compound & symmetry & case & theory & remark & result & experiment \\
\hline
RbKZnTe & F-43m & - & PBEsol & - & bulk modulus B0 15 GPa & - \\
Nb7Ir & R-3m, rhombohedral & - & vdW-DF2 & - & density of states N(E) averaged over approximately EF ± 0.4 eV 0.848 states/eV per atom & - \\
NiCo2CuAl4 & R-3m, rhombohedral & - & r2SCAN & - & density 6.142 g cm⁻³; average nearest-neighbor distance ⟨dNN⟩ 2.456 Å; cell length a 4.048 Å; unit cell dimension c 19.89 Å; mean bond length between the Ni site and its 8 nearest neighbours 2.474 Å & - \\
indium antimonide & Pmna, orthorhombic & - & r2SCAN & - & atomic volume 28.2 A^3/atom & InSb (F-43m): volume = 33.85 Å³/atom (diffraction) \\
Mn7Ge & Fm-3m, cubic & - & AM05 & - & magnetization M 2.85 μ_B/atom & - \\
CrPSiO & Pmc21, orthorhombic & - & PBEsol & not the ground state & atomic volume 16.1 A^3/atom & - \\
BaAu2SiS3Se & C2, monoclinic & ordering with C2 symmetry, 50% of pairs unlike & PBEsol & - & atomic volume 24.3 A^3/atom & - \\
AgF2H & R-3m, rhombohedral & biaxially strained by +2% in the (0001) plane, cell otherwise fixed & PBEsol & doubtful & hole effective mass mh* harmonically averaged over directions 4.993 m_e & - \\
Ta4CoCu3Al4 & Amm2, orthorhombic & at 5 GPa & r2SCAN & - & longest Co–neighbour distance in the first coordination sphere 2.876 Å; relative change in volume ΔV/V0 -2.488 % & - \\
zinc telluride & R3m, rhombohedral & - & PBEsol & - & bulk modulus B0 50 GPa & ZnTe (F-43m): bulk modulus = 51 GPa \\
CoNiCu4Al4 & Cm, monoclinic & at 1.5 GPa & PBEsol & - & calculated band gap 0.00 eV & - \\
Ta4Pd3Pt & Fmm2, orthorhombic & - & PBEsol & - & density of states N(E) averaged over approximately EF ± 0.2 eV 0.922 states/eV per atom & - \\